beta-MoSi2 [P6222] | Hartree-Fock | calculated band gap: 5.39 eV
Sc₂OsAu [P4/mmm] | GGA-PBEsol | calculated band gap: 0.00 eV
NiPt₃ [P4/mmm] | PBEsol+DMFT (remark: not the ground state) | calculated band gap: 0.00 eV
HfScIr2 [P4/mmm] | GGA-PBEsol | calculated band gap: 0.00 eV
ZrAl₂ [I4₁/amd] | GGA-PBEsol | calculated band gap: 0.00 eV; vs lab value: ZrAl2 (P63/mmc): band gap = 0 eV (a metal, no gap)
NbPt3 [P21/m] | HSE03 | calculated band gap: 0.00 eV
γ''-NbNi₃ [I4/mmm] | HSE | calculated band gap: 0.00 eV
Cs₂KTiF₆ [Fm3̄m], biaxially strained by -2.25% in the (111) plane | rSCAN | calculated band gap: 0.00 eV
CsCl-type SrTe, P = 1 GPa | r²SCAN | calculated band gap: 0.86 eV; vs lab value: SrTe (Fm-3m) at ambient pressure: smallest direct gap = 3.6 eV (optical spectroscopy)
NdY₂O₄Cl [P4/mmm] | r²SCAN (remark: doubtful: the cell isn't fully relaxed) | calculated band gap: 0.00 eV
H₂Zn₂O₃ [P3̄m1] | HSE06+D3(BJ) | calculated band gap: 3.35 eV
C₄Cl₃CoO₄Ge [R3], P = 1 GPa | DD-RSH-CAM | calculated band gap: 6.94 eV